First-principles data

rock-salt RbCl (Fm-3m), neutral Cl vacancy, 32-atom cell
functional: HSE06
computed widest band gap in the vicinity of the Fermi level: 4.910 eV
computed energy gap between occupied and unoccupied states: 0.541 eV
maximum atom-resolved spin moment: 0.011 μ_B
lab value: undoped RbCl (rocksalt, Fm-3m): band gap 8.2 eV (80 K, direct, Γ15(3/2)-Γ1 interband threshold, optical absorption)

Mo4S3Se5 (P3m1)
functional: HSE06
computed widest band gap in the vicinity of the Fermi level: 0.822 eV
computed energy gap between occupied and unoccupied states: 0.822 eV

GeSi7 (R3m), +1% in-plane biaxial strain, (0001)-oriented (pseudocubic {111})
functional: PBE
computed widest band gap in the vicinity of the Fermi level: 0.466 eV
computed energy gap between occupied and unoccupied states: 0.466 eV

BSbO4 (I41/amd), Mo substituting for Sb, 25% Mo
functional: B3LYP
remark: doubtful
computed widest band gap in the vicinity of the Fermi level: 1.935 eV

RbMgBO3 (P6_3/mmc), V_{Mg}× defect, 36-atom simulation cell
functional: mBJ
computed widest band gap in the vicinity of the Fermi level: 6.466 eV
computed energy gap between occupied and unoccupied states: 0.020 eV

silicon (Si) (C2/m)
functional: SCC-DFTB (tight binding)
computed widest band gap in the vicinity of the Fermi level: 1.145 eV
computed energy gap between occupied and unoccupied states: 1.145 eV
lab value: Si (cubic, Fd-3m): band gap 1.09 eV (300 K)

anhydrite (CaSO4) (Cmcm), neutral O vacancy (site 2 of 2), 36-atom cell
functional: LDA
computed widest band gap in the vicinity of the Fermi level: 5.211 eV
computed energy gap between occupied and unoccupied states: 5.211 eV

GaAlAs2 (Cm), Ge_{As} defect (site 4 of 4), (100) biaxial strain ε = -0.8% ({0001} in hexagonal indices), substitution fraction 1/16
functional: PBEsol
computed widest band gap in the vicinity of the Fermi level: 0.654 eV
computed energy gap between occupied and unoccupied states: 0.000 eV

phenacite-type germanium nitride, N_{i}× defect, 28-atom simulation cell
functional: HSE06
computed widest band gap in the vicinity of the Fermi level: 2.028 eV
computed energy gap between occupied and unoccupied states: 2.028 eV
net spin magnetic moment per cell: 1 μ_B
maximum atom-resolved spin moment: 0.357 μ_B

NiAs-type magnesium telluride (P6_3/mmc), O_{i}× defect, 48-atom simulation cell
functional: r2SCAN
computed widest band gap in the vicinity of the Fermi level: 1.568 eV
computed energy gap between occupied and unoccupied states: 1.568 eV
lab value: undoped MgTe (F-43m): band gap 3.5 eV (quoted in the Experimental column of Table 1)

zinc tungstate (ZnWO4) (P2/c)
functional: PBEsol
computed widest band gap in the vicinity of the Fermi level: 2.848 eV
computed energy gap between occupied and unoccupied states: 2.848 eV

wulfenite (PbMoO4) (I41/a)
functional: r2SCAN
computed widest band gap in the vicinity of the Fermi level: 3.003 eV
computed energy gap between occupied and unoccupied states: 3.003 eV

Al6AsP2Sb3 (Cm), Te_{As} defect, 1 out of 4
functional: PBE+D3(BJ)
computed widest band gap in the vicinity of the Fermi level: 0.370 eV
computed energy gap between occupied and unoccupied states: 0.000 eV

tellurium monoiodide (TeI), Cl_{I} defect (2-fold site) in a sheet, 1 out of 16
functional: HSE03
computed widest band gap in the vicinity of the Fermi level: 1.371 eV
computed energy gap between occupied and unoccupied states: 1.371 eV

cubic pyrochlore yttrium pyrogermanate, Al_{Ge} defect, 1 out of 8
functional: PBE
computed widest band gap in the vicinity of the Fermi level: 3.175 eV
computed energy gap between occupied and unoccupied states: 0.000 eV

Hf2ZrS5Se (P3m1)
functional: r²SCAN+D3(BJ)
computed widest band gap in the vicinity of the Fermi level: 0.829 eV
computed energy gap between occupied and unoccupied states: 0.829 eV

Y2InN3 (I4/mmm), Y_{In}× defect, 30-atom simulation cell
functional: PBE0@PBE
computed widest band gap in the vicinity of the Fermi level: 2.471 eV
computed energy gap between occupied and unoccupied states: 2.471 eV

silicon carbide (SiC) (P3m1), N_{C} defect (site 4 of 5), 1 out of 20
functional: PBE0
computed widest band gap in the vicinity of the Fermi level: 2.093 eV
computed energy gap between occupied and unoccupied states: 0.000 eV
lab value: undoped SiC (hexagonal, P63mc): band gap 3.0 eV (293 K)

α-cesium bifluoride (I4/mcm)
functional: PBE0@PBE
computed widest band gap in the vicinity of the Fermi level: 9.521 eV
computed energy gap between occupied and unoccupied states: 9.521 eV

WMo3S8 (Pmm2), neutral S vacancy (site 1 of 4), 24-atom cell
functional: r²SCANh
computed widest band gap in the vicinity of the Fermi level: 0.789 eV
computed energy gap between occupied and unoccupied states: 0.789 eV

B3 magnesium oxide, V_{O}× defect, 32-atom simulation cell
functional: PBE
computed widest band gap in the vicinity of the Fermi level: 2.191 eV
computed energy gap between occupied and unoccupied states: 2.191 eV
lab value: undoped MgO (Fm-3m): band gap 7.67 eV (ground-state structure, not zinc-blende; at Γ)

ScBiO3 (R3c), Sn substituting for Sc, 1 in 6
functional: PBE
computed widest band gap in the vicinity of the Fermi level: 2.360 eV
computed energy gap between occupied and unoccupied states: 0.088 eV

lead telluride (PbTe) (Fm-3m), Sb_{Te} defect, 1 out of 16
functional: LDA
computed widest band gap in the vicinity of the Fermi level: 0.367 eV
computed energy gap between occupied and unoccupied states: 0.000 eV
lab value: undoped PbTe (rock salt, Fm-3m): band gap 0.19 eV (4 K, earlier experiment)

MgZn3O4 (P3m1)
functional: HSEsol
computed widest band gap in the vicinity of the Fermi level: 2.669 eV
computed energy gap between occupied and unoccupied states: 2.669 eV
lab value: MgZn3O4 (alloy, P63mc): band gap 3.83 eV (film, optical absorption)